{"compound": "hcp yttrium", "system": "biaxial ε∥ = +0.5%, (0001) plane", "method": "GGA-PBEsol", "volume [Å³ per atom]": 32, "experiment": "unstrained Y (P63/mmc): volume = 33.18 Å³/atom (diffraction)"}